Computed values

At the CHGNet 0.3.0 (machine-learned potential) level, ZrSi5N8 in Pm (-2.4% (100) biaxial strain, out-of-plane dimension fixed) shows a strain energy Es of 14.96 meV/atom and an average in-plane stress (tensile positive) of -8.748 GPa.
At the HSE06@PBE level, SiTeO4 in Cmmm shows a computed Eg^dir of 1.725 eV.
According to optB88-vdW, BaAl4 in I4/mmm (pressure: 6 GPa) has a lowest zone-center optical phonon frequency (negative if imaginary) of 72.36 cm⁻¹.
According to DFT-PBE, B2 ScPd has a K0 of 112 GPa.
At the DFT-PBE level, hafnium zirconate in P-4m2 shows a C33 of 261.6 GPa, a C44 of 5.21 GPa and a Hill-averaged Poisson ratio of 0.381.
At the DFT-PBE level, orthorhombic lanthanum scandium oxide in Pnma (-2.4% biaxial strain parallel to (001)) shows an a-axis lattice constant of 5.698 Å, a unit-cell parameter b of 7.950 Å, a unit-cell parameter c of 5.808 Å, a density of 5.854 g/cc, an average nearest-neighbour interatomic distance of 2.152 Å and a smallest first-neighbour distance of lanthanum of 2.389 Å. Experiment gives LaScO3 (Pnma) a = 5.794, b = 8.095, c = 5.678 Å (295 K, on the paper's own axes). Experiment gives unstrained LaScO3 (perovskite, Pnma) a density of 5.786 g/cm³ (from unit-cell volume).
At the PBE+D4 level, an isolated sheet of diindium trisulfide shows an E_vac − E_VBM of 6.1 eV.
According to DFT-PBE, Pt2Mo-type MoNi2 in Immm (+2% biaxial strain parallel to (001)) has a V/N of 13 Å^3/atom.